First-principles data

With HSE, we obtain for Cd₂HgS₂Se in P3m1 (+0.8% isotropic strain within the (0001) plane) a computed energy band gap of 0.87 eV. Calculations on bcc indium with GGA-PBEsol yield a DOS near E_F (about ±0.2 eV) of 0.471 states/eV per atom, a mean magnitude of the group velocity on the Fermi surface of 14.89 10⁵ m/s, an elastic stiffness coefficient c11 of 41.83 GPa, an elastic stiffness coefficient c12 of 45.10 GPa and an elastic stiffness coefficient c44 of 10.74 GPa. With GGA-PBEsol, we obtain for Ge2SiN4 in Cc (-1.5% biaxial strain in the (010) plane) (remark: doubtful) a m_h* (harmonic average over directions) of 1.222 mₑ and a strain energy per atom of 7.638 meV per atom. Calculations on InGaZnO₄ (IGZO) in R3m (-1% isotropic strain within the (0001) plane) with PET-OMAD-S (machine-learned potential) yield a V/N of 11.6 Å3/atom. With LDA+SOC, we obtain for Cu₂PbPAs in P4mm a DOS near E_F (about ±0.2 eV) of 0.379 states/eV per atom. Calculations on Ag₂Se (silver selenide) in I4/mmm (-1% isotropic strain within the (001) plane) with GGA-PBE yield a softest optical mode frequency at q = 0 (negative if unstable) of 36.67 cm-1. With r²SCAN, we obtain for ordered Hf₀.₅Zr₀.₅O₂ in R-3m (keeping the HfTiO₄ lattice) a computed energy band gap of 4.24 eV. With SCAN, we obtain for alpha-sodium hydroxide (ε_biax = +4.5% in the (001) plane, all other strains zero) a m_h* (harmonic average over directions) of 1.523 mₑ. With GGA-PBE, we obtain for VSn₂S₆ in P-3m1 (+2% isotropic strain within the (0001) plane) a magnetic moment per atom of 0.11 Bohr magnetons per atom. Experimentally, MoO2 (P21/c) has a volume of 10.83 Å³/atom (diffraction). Calculations on MoO₂ (molybdenum dioxide) in I4/m with GGA-PBE yield a V/N of 14.5 Å3/atom. Calculations on In2GaP3 in P3m1 with HSE06@PBE yield a computed energy band gap of 1.46 eV. With PET-MAD-S 1.6 (machine-learned potential), we obtain for GeSi4C5 in R3m (remark: without LO-TO splitting) a highest phonon wavenumber at q = 0 (without LO–TO splitting) of 906 cm-1. Calculations on ScGe2SbTe5 in P3m1 (at 2 GPa) with GGA-PBE yield a computed energy band gap of 0.27 eV. Calculations on ordered Cd₀.₅Zn₀.₅S in P3m1 (uniaxial strain ε = +1% along [0001]) with GGA-PBEsol yield a softest optical mode frequency at q = 0 (negative if unstable) of 50.40 cm-1. Calculations on SnSi₂Ge₃ in I-4m2 (-1.5% isotropic strain within the (001) plane) with GFN1-xTB (tight binding) yield a softest optical mode frequency at q = 0 (negative if unstable) of 43.13 cm-1. In experiments on SiO2 (quartz, P3121), the band gap is 9.0 eV (approximate). Calculations on SiO₂ (silica) in I4₁/amd with HSE yield a computed energy band gap of 8.10 eV.